Computed values

orthorhombic Ti1 W2 (Cmmm) by PET-OMat-S (machine-learned potential) -> volume 16 Å³ per atom
BaZrO3 (Imma) by DD-RSH-CAM -> calculated band gap 5.8 eV [experiment: BaZrO3 (cubic perovskite, Pm-3m): band gap = 4.8 eV (powder, UV-visible spectroscopy)]
trigonal C4 Cr2 Si1 Ti1 (P3m1) by HSE06 -> bulk modulus 217 GPa
PtNi2Co3 (P4/mmm) by OFR2 (remark: doubtful: it includes the strain energy of another functional's geometry) -> formation energy 0.0 eV per atom
tetragonal Ba1 O6 Sr1 Zr2 (I-42m) by r2SCAN (remark: doubtful: the cell and its end members may not have kept one structure) -> energy of mixing from BaZrO3 and SrZrO3 in the I4/mcm structure 8.558 meV/atom
tetragonal Ge2 Ir1 La1 Si1 (I4mm) by MACE-MPA-0 (machine-learned potential) -> shear modulus (Hill average) 53.36 GPa, Young's modulus (Hill average) 138.5 GPa, elastic constant C11 183.2 GPa, elastic constant C12 68.41 GPa, elastic constant C13 82.31 GPa, elastic constant C33 196.0 GPa
trigonal Cd2 F6 Mg1 (P-31m), same cell size and shape as MgZn2F6 by r2SCAN -> lowest optical phonon at the zone centre (negative if imaginary) -99.50 cm⁻¹, mean electronic relative permittivity 2.408, long-wavelength refractive index (mean over directions) 1.552, birefringence (extraordinary less ordinary index) -0.034
tetragonal B2 Mo2 Zr1 (I4/mmm) by LDA+SOC -> density of states within about 0.2 eV of the Fermi level 0.342 states/eV per atom
Mg3Ta2O8 (R-3m) by PBEsol -> elastic constant C33 224.0 GPa, elastic constant C44 53.45 GPa, Poisson's ratio (Hill average) 0.289, longitudinal speed of sound in a polycrystal 5.691 km/s, transverse speed of sound in a polycrystal 3.098 km/s, elastic Debye temperature 449.8 K
MgZn7S7Se (P3m1) by PBEsol -> volume 20 Å³ per atom
cubic Au1 Bi1 Ca1 Sr1 (F-43m) by LDA -> volume 27 Å³ per atom
monoclinic C3 Sc2 Ti4 (C2/m) by LDA -> volume 14 Å³ per atom
pyrite-type silica by r2SCAN -> volume 7 Å³ per atom [experiment: SiO2 (P3221): volume = 12.56 Å³/atom (diffraction)]
monoclinic Ge1 Mg2 O8 Sn2 (C2) by SevenNet-l3i5 (machine-learned potential) -> bulk modulus 122 GPa
cubic Al1 Cd1 Rh2 (Fm-3m) by mBEEF -> density of states within about 0.2 eV of the Fermi level 0.308 states/eV per atom, mean Fermi velocity 7.257 10⁵ m/s
cubic cobalt sulfarsenide (P2_13) by PET-MAD-S 1.6 (machine-learned potential) -> mean lattice thermal conductivity at 300 K 26.91 W/(m K), mean lattice thermal conductivity at 300 K with a single isotope of each element 27.00 W/(m K)
hexagonal Ag3 Ni2 Ti3 (P-62m) by r2SCAN -> volume 15 Å³ per atom
trigonal C6 Hf1 Nb1 Ta4 (P3m1) by optB86b-vdW -> volume 11 Å³ per atom
rhombohedral Ge4 Mg1 S1 Se4 (R3m) by PBEsol -> formation energy -0.4 eV per atom
NaBiHf2O6 (R3), +2% uniaxial strain along [11-20] by PBEsol (remark: without LO-TO splitting) -> highest zone-center phonon frequency 777 cm⁻¹
RaMg2S2O (Immm) by r2SCAN -> mean electron effective mass 0.45 electron masses
orthorhombic Au2 Na4 P1 Sb1 (Amm2) by PBEsol (remark: doubtful: the gap is so narrow that the bands may be inverted) -> mean electron effective mass 0.15 electron masses
Ga2S3 (Pbcn) by LDA -> calculated band gap 0.5 eV [experiment: Ga2S3 (Cc): band gap = 2.8 eV]
ZrGaTl2 (I4/mmm) by LDA+SOC -> density of states within about 0.2 eV of the Fermi level 0.348 states/eV per atom, mean Fermi velocity 6.612 10⁵ m/s